DFT results

TiSe in P6$_{3}$/mmc, #194, (0001)-plane biaxial strain: -1.2%
functional: SevenNet-l3i5 (machine-learned potential)
remark: without LO-TO splitting
highest zone-center phonon frequency: 213 cm⁻¹

NaO in P-62m, #189
functional: DFT (PBEsol)
remark: without LO-TO splitting
highest zone-center phonon frequency: 869 cm⁻¹
expt.: highest zone-centre phonon 793 cm⁻¹ (powder, Raman spectroscopy)